Computed values

formula & space group & case & method & remark & result & measured \\
\hline
ordered LiBr$_{0.5}$Cl$_{0.5}$ & P4/mmm & - & RPBE+D3 & - & volume 19.1 A^3/atom & - \\
CGe$_{5}$Si$_{2}$ & P3m1 & (11-20) surface plane, t$_{film}$ = 3.8 Å & LDA & doubtful: it includes the strain energy of another functional's geometry & E$_{surf}$ 0.64 J/m2 & - \\
Hf$_{2}$S$_{8}$TiZr & C2/m & - & MACE-MPA-0+D3(BJ) (machine-learned potential) & - & bulk modulus B$_{0}$ 46 GPa & - \\
ZnSnAsSb & R3m & (11-20) surface, 4.3 Å film & rev-vdW-DF2 & - & ionization energy 4.95 eV & - \\
stannite Cu2CdSnSe4 & I-42m & Sb substituting for Sn, 1 in 4 & PBEsol & - & ΔE$_{sub}$ 1.09 eV & - \\
PdPtZn$_{2}$ & Pmmm & - & PBEsol & - & volume 13.8 A^3/atom & - \\
C$_{2}$TaTi & R-3m & N atom occupying a C lattice site, 1/14 substitution & PBEsol & - & ΔE$_{sub}$ -1.50 eV & - \\
CV$_{2}$ & P-3m1 & - & WC & - & mean density of states in a window of roughly ±0.2 eV centred on E$_{F}$ 0.529 states/eV per atom; ⟨v$_{F}$⟩ 2.234 10⁵ m/s & - \\
ordered Sc$_{0.8}$In$_{0.2}$N & I4/m & (100) surface plane, t$_{film}$ = 14.4 Å & PBE & - & mean distance to the closest neighbouring atom 2.169 Å; vertical distance between the film's topmost and bottommost nuclei 13.56 Å; shortest nearest-neighbor distance 2.014 Å & - \\
orthorhombic AgF$_{2}$ & - & - & PBE+D3(BJ) & - & volume 14.4 A^3/atom & volume = 13.80 Å³/atom (diffraction) \\
TaW2MoN4 & P3m1 & - & PBE & - & cell length a 2.869 Å; c-axis length 11.63 Å; density 14.03 g/cc; mean distance to the closest neighbouring atom 2.176 Å; shortest nearest-neighbor distance 2.152 Å & - \\
BiSe$_{4}$Ta & Cm & - & PBE+D3(BJ) & - & enthalpy of formation -0.41 eV per atom & - \\
Nb₂MoCN₂ & P-6m2 & substitutional In on the Mo site, 1 out of 4 & WC & - & mean density of states in a window of roughly ±0.4 eV centred on E$_{F}$ 0.379 states/eV per atom & - \\
MgN$_{2}$Zr & R-3m & (11-20) surface plane, t$_{film}$ = 8.0 Å & PBE & - & E$_{surf}$ 2.50 J/m2 & - \\
Al$_{2}$CuNiPt & P3m1 & - & PBEsol & - & mean density of states in a window of roughly ±0.2 eV centred on E$_{F}$ 0.439 states/eV per atom & - \\
GeHf$_{2}$SiTe$_{8}$ & Cm & - & rev-vdW-DF2 & doubtful: the gap is so narrow that the bands may be inverted & m$_{e}$* 0.32 mₑ & - \\
MoTe$_{4}$Ti & P-6m2 & neutral missing Mo atom, 24 atoms/cell & rev-vdW-DF2 & - & avg. 1NN radial relaxation around the defect (+ outward, − inward) -0.057 Å; maximum atomic displacement in the host lattice 0.071 Å & - \\
Ga-I & - & (010) surface plane, t$_{film}$ = 3.9 Å & PBE & - & mean distance to the closest neighbouring atom 2.701 Å; vertical distance between the film's topmost and bottommost nuclei 1.412 Å; shortest nearest-neighbor distance 2.701 Å & - \\
Cu$_{3}$InO$_{2}$ & R-3m & (0001) surface plane, t$_{film}$ = 6.5 Å & PBEsol & - & ionization energy 4.76 eV & - \\
MoN$_{2}$Ti & P-3m1 & (10-10) surface plane, t$_{film}$ = 5.0 Å & vdW-DF-cx & - & workfunction 4.18 eV & - \\
NbO$_{4}$Zr & P-4m2 & -2.4% biaxial strain in the (001) plane & PBEsol & - & cell length a 3.473 Å; c-axis length 5.130 Å & - \\
Bi$_{2}$Nb$_{3}$Ti$_{3}$ & R32 & (10-10) surface plane, t$_{film}$ = 10.8 Å & r2SCAN & - & mean density of states in a window of roughly ±0.2 eV centred on E$_{F}$ 0.888 states/eV per atom & - \\
SnGeSi2O8 & Cmm2 & Ga substituting for Si (site 1 of 2), 1 in 4 & PBE & - & cell length a 6.303 Å; lattice parameter b 6.400 Å; c-axis length 5.878 Å; average distance from the impurity site to the 6 nearest atoms 1.982 Å; ΔV/V (per-atom volumes) 3.640 % & - \\
MnTe & P63/mmc & - & PET-OMat-S (machine-learned potential) & not the ground state & volume 23.3 A^3/atom & MnTe (Fm-3m): volume = 26.73 Å³/atom (diffraction) \\